At the PBEsol level, a (1 1 0) slab of tetragonal ordered Sc0.8Al0.2N in #87 (14.7 Å thick) shows a surface energy of 2.17 J/m^2.

At the PBE level, trigonal HfPt2Se6 in #164 shows a density of states within about 0.4 eV of the Fermi energy of 0.162 states/eV per atom.

At the PBEsol level, the (10-10) surface of Li2HCl in R-3m (4.8 Å film) shows a film thickness t from the outermost nuclear positions of 4.498 angstrom and a closest atom–atom distance of 1.775 angstrom.

According to PBE+D3(BJ), a 2D sheet of rhombohedral ordered In0.5Ga0.5Se in #160 (2 monolayers) has a calculated band gap of 1.01 eV.

At the HSE06@PBE level, rutile magnesium difluoride (biaxially strained by +1.5% in the (001) plane) shows a calculated largest Eg near the Fermi energy of 8.991 eV and a calculated energy separation between the highest filled and lowest empty states of 8.991 eV. Experiment gives unstrained MgF2 (P42/mnm) an optical gap of 11.8 eV (single crystal, approximate one-photon absorption edge).

According to PBEsol, a (1 0 0) slab of monoclinic HfTiGeSi3 in #5 (8.6 Å thick) has a surface energy of 1.84 J/m^2.

According to revPBE, a (11-20) slab of rhombohedral ordered Na0.5K0.5Cl in #166 (8.5 Å thick) has an IP of 5.91 eV.

According to r²SCAN+rVV10, a (0001) slab of t-tellurium (21.8 Å thick) has a calculated band gap of 0.00 eV. When bulk Te (P3121) is measured, the band gap is 0.33 eV (298 K).

At the PBE level, a 2D sheet of monoclinic Hf2TiS6 in #12 (1L nanosheet) shows an electron effective mass m* of 0.49 m₀.

According to PET-OMAD-S (machine-learned potential), monoclinic magnesium metavanadate in #12 has a volume per atom of 13.1 Å3/atom. Measurements on MgV2O6 (C2/m) find a volume of 11.28 Å³/atom (diffraction).

According to rev-vdW-DF2, Br substituting for Te (next to 3 W) in TaWTe4 in P-6m2 (under -3% of biaxial strain in the (0001) plane, 6.25% Br) has a length of lattice vector a of 3.496 angstrom and an average nearest-neighbor distance at the 3-coordinate dopant site of 2.612 angstrom.

According to RPBE, a (0 0 1) slab of B1 scandium monoantimonide (17.7 Å thick) has a WF of 4.21 eV.